Calculated properties

crystal, space group, system, method, remark, volume per atom [A^3/atom], experiment
C2Ge3Sn5, R3m, pressurized to 4 GPa, MACE-MPA-0 (machine-learned potential), -, 22, -
CaGa2PbPd, I4mm, -, SOGGA11, doubtful: it relaxed to a cell whose proportions differ from the given one's by over 8%, 23, -
Mg2Ti3, R-3m, -0.8% (0001) biaxial strain, EAM (force field), -, 19, -
Sr2MgBi2, Cmc21, -, r2SCAN0, -, 36, -
Al4CuPd3Zr4, P2/m, -, SevenNet-l3i5 (machine-learned potential), -, 17, -
ClSSb, P3m1, -, r2SCAN+D3(BJ), -, 26, -
CdHg5S4Te2, P3m1, [11-20] axis strained uniaxially by +2%, r2SCAN, -, 29, -
Hf2N, Pnnm, -, PBEsol, -, 15, -
BrCs2I4OTa, I4mm, -, WC, -, 37, -
BPt, I4/mmm, -, PBEsol, doubtful: it relaxed to a cell whose proportions differ from the given one's by over 8%, 14, BPt (P63/mmc): volume = 9.91 Å³/atom (diffraction)
SiW2, P-3m1, -, HSE06, -, 15, -
Cl2SeTeZr, Cm, -, rVV10, -, 27, -
LaNRhSi, P4/nmm, -, r2SCAN, -, 16, -
Mg2BrI3, Pm, -, r2SCAN+rVV10, -, 33, -
MoNbTiZn, P4mm, -, AM05, -, 16, -
TiCu2, P6/mmm, -, r2SCAN, -, 13, -
F6NiSr, R-3m, -3% (11-20) biaxial strain, MACE-MPA-0+D3(BJ) (machine-learned potential), -, 12, unstrained F6NiSr (R-3m): volume = 12.02 Å³/atom (diffraction)
Al4InN5, I-4m2, -, r2SCAN, -, 11, -
Mg2ZnN2, I4/mmm, -1% uniaxial strain along [100], PET-OMAD-S (machine-learned potential), -, 12, -
N2W, P6422, -, optB88-vdW, -, 21, N2W (R-3m): volume = 13.18 Å³/atom (diffraction)
InN4Sc3, P4/mmm, [001] axis strained uniaxially by +1.5%, MACE-MPA-0 (machine-learned potential), -, 12, -
As5P3, P3m1, +2% uniaxial strain along [11-20], rVV10, -, 24, -
BaCa3Te4, P4/mmm, pressurized to 2 GPa, vdW-DF2, -, 36, -
MoO6W, Pma2, -, PBEsol, -, 14, -
AuNaORb2, P4/mmm, -, SevenNet-l3i5+D3(BJ) (machine-learned potential), -, 28, -
1T-NbSe2, P-3m1, pressurized to 4 GPa, BEEF-vdW, -, 21, NbSe2 (P-6m2) at ambient pressure: volume = 22.24 Å³/atom (diffraction)
LaLuNiCu, Amm2, -, PBEsol, -, 21, -
B8 AlP, -, -, HSE06, -, 16, -
H5KRb4, R-3m, -1% (0001) biaxial strain, r2SCAN, -, 26, -
InGa5N5Sb, P3m1, -, vdW-DF3-opt1, -, 15, -
BrClF4HfK2, Cm, pressurized to 3 GPa, PBEsol, -, 19, -
AlMgNi2, P4/mmm, [110] axis strained uniaxially by +0.75%, MACE-MPA-0 (machine-learned potential), -, 13, -